ZrAgZn₁₀ (space group Pmmm, no. 47)
functional: r²SCAN
formation energy from the elements: -0.08 eV per atom

C14H28Li4O20 (space group P-1)
functional: r2SCAN+rVV10
formation energy from the elements: -0.98 eV per atom

Ag2CuBrCl3 (space group R-3m)
functional: r2SCAN+U
formation energy from the elements: -0.58 eV per atom

Bi₂WO₆ (space group P4₂/mnm, no. 136)
functional: r²SCAN
formation energy from the elements: -1.72 eV per atom
measured: Bi2WO6 (Pca21): formation enthalpy = -1441 kJ/mol, or -1.659 eV/atom (oxide-melt solution calorimetry)

glaserite-type Na₃Fe(PO₄)₂
functional: r2SCAN+U
formation energy from the elements: -2.40 eV per atom

Sr₆PdCu (space group R-3, no. 148)
functional: r²SCAN
formation energy from the elements: -0.17 eV per atom

EuNi₅ (space group P6/mmm, no. 191)
functional: r²SCAN
formation energy from the elements: -0.12 eV per atom

Rb₃Y₂(BO₃)₃ (space group Pna2₁, no. 33)
functional: r²SCAN
formation energy from the elements: -2.88 eV per atom

TlCu₂(SeO₃)₂ (space group P-1, no. 2)
functional: r²SCAN
formation energy from the elements: -0.73 eV per atom

CsCd(SCN)₃ (space group P2₁/c, no. 14)
functional: r²SCAN
formation energy from the elements: -0.19 eV per atom

CaCoSn₃ (space group I4mm, no. 107)
functional: r²SCAN
formation energy from the elements: -0.23 eV per atom

YAgAl₂ (space group R-3m, no. 166)
functional: r²SCAN
formation energy from the elements: -0.46 eV per atom

Sr8Mg (space group I4/mmm)
functional: r²SCAN
formation energy from the elements: 0.02 eV per atom

Ac₂ONI (space group I-4m2, no. 119)
functional: r2SCAN+rVV10
formation energy from the elements: -2.45 eV per atom

C₁₅H₉NO₄S (space group P-1, no. 2)
functional: r2SCAN+rVV10
formation energy from the elements: -0.25 eV per atom

Rb₂Ba₆Sb₅HO (space group I4/mcm, no. 140)
functional: r2SCAN+rVV10
formation energy from the elements: -1.30 eV per atom

NaSr₂CeS₄ (space group P2/m, no. 10)
functional: r2SCAN+rVV10
formation energy from the elements: -2.25 eV per atom

Sc₃MgN (space group Pm-3m, no. 221)
functional: r²SCAN
formation energy from the elements: -0.90 eV per atom

BaTi₁₁O₂₀ (space group P-1, no. 2)
functional: r2SCAN+U
formation energy from the elements: -3.27 eV per atom

SrPt₄Ga₂ (space group P4₂/mnm, no. 136)
functional: r²SCAN
formation energy from the elements: -0.81 eV per atom

Na₂Pd(SeO₃)₂ (space group C2/m, no. 12)
functional: r²SCAN
formation energy from the elements: -1.17 eV per atom

Na3PbCe2S6 (space group C2/m)
functional: r²SCAN
formation energy from the elements: -1.71 eV per atom

MgCr2B6 (space group Immm)
functional: r²SCAN
formation energy from the elements: -0.24 eV per atom

EuPdCuP₂ (space group I-4m2, no. 119)
functional: r²SCAN
formation energy from the elements: -0.86 eV per atom

MnAl (space group Pmma, no. 51)
functional: r²SCAN
formation energy from the elements: -0.29 eV per atom
measured: MnAl (phase not stated): formation enthalpy = -43.4 kJ/mol

C₁₀H₁₄N₈O₄S₂ (space group P2₁/c, no. 14)
functional: r2SCAN+rVV10
formation energy from the elements: -0.21 eV per atom

Sc₃Ag₂Ga₄ (space group C2/m, no. 12)
functional: r²SCAN
formation energy from the elements: -0.53 eV per atom

Tl₄ZrS₄ (space group P-1, no. 2)
functional: r2SCAN+rVV10
formation energy from the elements: -0.95 eV per atom

ZrPd₆Au₅ (space group Cmmm, no. 65)
functional: r²SCAN
formation energy from the elements: -0.38 eV per atom

Ba₂AuPaS₅ (space group Cmc2₁, no. 36)
functional: r2SCAN+rVV10
formation energy from the elements: -1.83 eV per atom

Nb₃WMo₈ (space group Immm, no. 71)
functional: r²SCAN
formation energy from the elements: -0.10 eV per atom

CoRuRh₂ (space group Pmmm, no. 47)
functional: r²SCAN
formation energy from the elements: 0.07 eV per atom